Computed values

LDA run on CaMgF4 [Cmmm] finished: volume = 13.0 Å³/atom
PET-OMat-S (machine-learned potential) run on trigonal WSiC2 [P3m1], -0.5% (0001) biaxial strain finished: volume = 11.6 Å³/atom
GGA-PBE run on tetragonal CdGeBi2 [P-4m2] finished: calculated VBM–CBM gap = 0.00 eV
GGA-PBEsol run on InAl2P2As [Imm2] finished: E_form = -0.40 eV/atom
MACE-MPA-0 (machine-learned potential) run on trigonal MgCdHgSe3 [P3m1], +1.6% (11-20) biaxial strain finished: E_strain = 3.144 meV/atom, average of the two in-plane principal stresses (tension taken as positive) = 1.069 GPa
PET-OMAD-S (machine-learned potential) run on tetragonal SrC2 [I4/mmm], uniaxially strained by +3% along [110], zero transverse strain (remark: without LO-TO splitting) finished: highest Γ-point phonon frequency = 1855 cm^-1; vs experiment: unstrained SrC2 (I4/mmm): highest zone-centre phonon = 1850 cm⁻¹ (powder)
r²SCAN run on orthorhombic GeSiCSn [Pmm2], P = 8 GPa finished: mean density of states in a window of roughly ±0.2 eV centred on E_F = 0.225 states/eV per atom, mean Fermi speed = 9.273 10⁵ m/s
PET-OMat-S (machine-learned potential) run on tetragonal CeCrAsS [P4/nmm] finished: lowest optical-branch frequency at the BZ center (negative for an imaginary mode) = 63.55 cm^-1